Calculated properties

r2SCAN run on rhombohedral Y₂Fe₁₇ finished: max. atomic moment = 2.91 μ_B, magnetisation μ0M = 1.92 T, magnitude of the spin polarization at the Fermi level = 47 %, energy by which FM order is favored over the best competing order = 189 meV per magnetic atom [measured: ordered moment = 1.94 μB (for Fe, 10 K, neutron powder diffraction), saturation moment per atom = 1.79 μB (Th2Zn17 type)]
G0W0@r²SCAN, before the exciton run on orthorhombic indium titanate (Pnma, No. 62) finished: one-shot GW bandgap before subtracting the exciton binding energy = 3.87 eV
r2SCAN run on orthorhombic Nb₂CuSi₂ (Immm, No. 71) finished: defect-free London length λL calculated with r2SCAN, including the spin-orbit correction if any = 54 nm, ξ_clean (r²SCAN, incl. spin-orbit coupling correction, if any) = 2099 nm, product λ⟨ω²⟩ of EPC constant and mean square phonon frequency in r2SCAN, with any SOC correction = 270 meV², logarithmically averaged phonon energy ħω_log = 22.2 meV
r2SCAN run on orthorhombic Ba₃Au₄Sn₄ (Immm, No. 71) finished: theoretical density = 8.56 g/cm^3, formation energy ΔEcp relative to the most competing phases = 14 meV per atom, cohesive energy = 3.68 eV atom⁻¹, density of states at the Fermi level = 0.48 per eV per atom
r²SCAN+rVV10 run on CuZn2AlTe4 (I-4) finished: formation energy = -0.47 eV atom⁻¹
r2SCAN run on Sc4AsS2 (Cmcm) finished: net magnetization = 0.00 Bohr magnetons per atom
r2SCAN run on orthorhombic BaCu₃Ga₂ (Cmcm, No. 63) finished: phonon contribution to the resistivity at T = 300 K along the best-conducting axis = 36.66 μΩ·cm
r²SCAN+rVV10 run on tetragonal CuInGeSe₄ (I4̄, No. 82) finished: κL along a at 300 K (BTE, r2SCAN) = 4.00 W/m-K, phonon thermal conductivity along b at 300 K from r²SCAN Boltzmann transport calculations = 4.00 W/m-K, κL,c(300 K) from DFT (r2SCAN) + phonon BTE = 6.16 W/m-K, phonon mean free path at 50% cumulative lattice thermal conductivity at 300 K (BTE, r2SCAN) = 83.2 nm, isotope-pure κph at T = 300 K, averaged over directions (BTE, r2SCAN) = 4.79 W/m-K, r2SCAN BTE 4ph share of heat-carrying phonon scattering at T = 300 K = 13.3 %
r2SCAN run on cubic Ti₃InC₄ (Pm3̄m, No. 221) finished: superconducting gap variation across the Fermi surface (r2SCAN, SOC-corrected where applicable) = 86 %, defect-free London length λL calculated with r2SCAN, including the spin-orbit correction if any = 52 nm, ξ_clean (r²SCAN, incl. spin-orbit coupling correction, if any) = 501 nm, product λ⟨ω²⟩ of EPC constant and mean square phonon frequency in r2SCAN, with any SOC correction = 737 meV², r2SCAN logarithmically averaged phonon energy ħω_log, with the spin-orbit coupling correction if any = 29.2 meV, thermodynamic critical field μ₀H_c(T = 0 K) = 10 mT
HSE06 run on tetragonal HoZnAsO (P4/nmm, No. 129) (remark: 4f levels left out) finished: calculated lowest direct bandgap = 1.77 eV
AMSET without the carriers' screening of phonons (r²SCAN's bands fitted to HSE06's, with spin-orbit coupling) run on orthorhombic Bi₃GaS₆ (Cmc2₁, No. 36) finished: hole mobility at 900 K (AMSET) = 1 cm²/Vs, AMSET power factor S²σ at optimal hole doping at 900 K = 5.1 μW/(cm K²), Seebeck coefficient calculated with AMSET at 900 K and a hole concentration of 10¹⁹ cm⁻³ = 591 μV/K, peak p-type ZT at 900 K with an assumed lattice thermal conductivity = 0.41, hole drift mobility along the second-best axis at T = 900 K from AMSET = 1 cm²/Vs, hole POP scattering rate at 900 K (undoped crystal) = 713.4 per ps
r2SCAN run on orthorhombic Y₃HfN₄ (Cmmm, No. 65) finished: formation energy = -1.97 eV atom⁻¹
r2SCAN run on orthorhombic Ba₂(CN₂)F₂ (Cmce, No. 64) finished: calculated bandgap = 3.82 eV
HSE06 run on rhombohedral Ba₂Hf₇O₁₆ (R3̄, No. 148) finished: mean atomic volume = 12.9 Å^3/atom
r2SCAN run on K2AgP (Cmcm) finished: κL along a at 300 K (BTE, r2SCAN) = 1.57 W/m-K, phonon thermal conductivity along b at 300 K from r²SCAN Boltzmann transport calculations = 1.46 W/m-K, κL,c(300 K) from DFT (r2SCAN) + phonon BTE = 2.05 W/m-K, phonon mean free path at 50% cumulative lattice thermal conductivity at 300 K (BTE, r2SCAN) = 10.5 nm, isotope-pure κph at T = 300 K, averaged over directions (BTE, r2SCAN) = 1.70 W/m-K, r2SCAN BTE 4ph share of heat-carrying phonon scattering at T = 300 K = 12.8 %
Boltzmann equation in r²SCAN run on stannite Cu2HgGeTe4 (I-42m) (remark: without scattering by electrons) finished: κL,max/κL,min at 300 K (r2SCAN, BTE) = 1.25, minimum over directions of the r2SCAN lattice thermal conductivity (LTC) at 300 K = 2.27 W/m-K, directionally averaged lattice thermal conductivity κL at 300 K from the r2SCAN phonon BTE = 2.66 W/m-K
Boltzmann equation in r²SCAN+D4 run on orthorhombic GeS (Pnma) finished: coherence fraction κC/(κP + κC) at 300 K from r2SCAN BTE calculations = 2.00 %, directionally averaged lattice thermal conductivity κL at 300 K from the r2SCAN phonon BTE = 5.64 W/m-K, r2SCAN+vdW average phonon linewidth-to-frequency ratio at 300 K = 1.2 %, 300 K lattice thermal conductivity (LTC) in the lowest-κ direction from r2SCAN Boltzmann transport calculations = 1.83 W/m-K, ratio of the largest to the smallest principal lattice thermal conductivity at 300 K in r2SCAN with van der Waals interactions = 5.9 [measured: thermal conductivity = 2 W/(m K) (single crystal, 298 K, approximate)]
r2SCAN run on AgSnON (Pmc21), (010) surface finished: specific surface energy = 0.84 J m-2
Meep, on r²SCAN run on orthorhombic Cu₃NiO₆ (Cmmm, No. 65) finished: 193 nm extinction ratio as a wire-grid polarizer = 7.1 dB, transmittance of the wire-grid polariser at a wavelength of 193 nm = 26 %
r2SCAN run on orthorhombic AuAlSeS (I2₁2₁2₁, No. 24) finished: net magnetization = 0.00 Bohr magnetons per atom
r2SCAN run on Zr₂InC MAX phase (P6₃/mmc, No. 194) finished: shear modulus = 89 GPa, Young modulus = 217 GPa
r2SCAN run on tetragonal Cr₈Tc (I4/mmm, No. 139) finished: bulk modulus B0 = 131 GPa
r²SCAN+rVV10 with independent particles and HSE06's gap, at long wavelengths run on K2AgIrBr6 (P-3m1) finished: long-wavelength birefringence in the independent-particle approximation = 0.023, long-wavelength refractive index (IPA) = 1.93
r2SCAN run on tetragonal La₂GeH₂ (I4/mmm, No. 139) (remark: without scattering by electrons; metallic, and in good metals electrons carry most of the heat; the lattice part leaves out scattering by electrons, so may be too high) finished: κL along a at 300 K (BTE, r2SCAN) = 3.73 W/m-K, phonon thermal conductivity along b at 300 K from r²SCAN Boltzmann transport calculations = 3.73 W/m-K, κL,c(300 K) from DFT (r2SCAN) + phonon BTE = 2.69 W/m-K, isotope-pure κph at T = 300 K, averaged over directions (BTE, r2SCAN) = 3.41 W/m-K, max. principal κL (300 K, BTE, r2SCAN) = 3.73 W/m-K
r2SCAN run on rhombohedral AgReF₆ (R3̄, No. 148) finished: theoretical density = 5.49 g/cm^3, formation energy ΔEcp relative to the most competing phases = -21 meV per atom, cohesive energy = 4.05 eV atom⁻¹
r2SCAN run on trigonal HfTa₃C₂ (P3̄m1, No. 164) finished: hyperbolic window width ΔE = 0.00 eV, chroma C* = 3, L* = 74.2, a* (redness/greenness) = 1, colour coordinate b* = 3, minimum plasma energy over polarizations = 2.83 eV
r²SCAN+rVV10 run on cubic SbTe (Fm3̄m, No. 225) finished: mean atomic volume = 30.8 Å^3/atom
r2SCAN run on monoclinic LaMoO₄ (P2₁/c, No. 14) finished: electronic dielectric permittivity εel (r2SCAN meta-GGA) = 6.13
r2SCAN run on tetragonal Zr₄GaGe₇ (I4̄m2, No. 119) finished: mean atomic volume = 18.1 Å^3/atom
r2SCAN run on tetragonal Fe₈Pt (I4/mmm, No. 139) finished: bulk modulus B0 = 192 GPa
r²SCAN with the gap of HSE06, with independent particles run on trigonal barium magnesium tantalate (P3̄m1, No. 164) finished: largest principal refractive index in the long-wavelength limit = 2.04, effective single-oscillator energy = 9.5 eV
r2SCAN run on zircon-type ScAsO4 (I41/amd) finished: max. principal κL (300 K, BTE, r2SCAN) = 11.92 W/m-K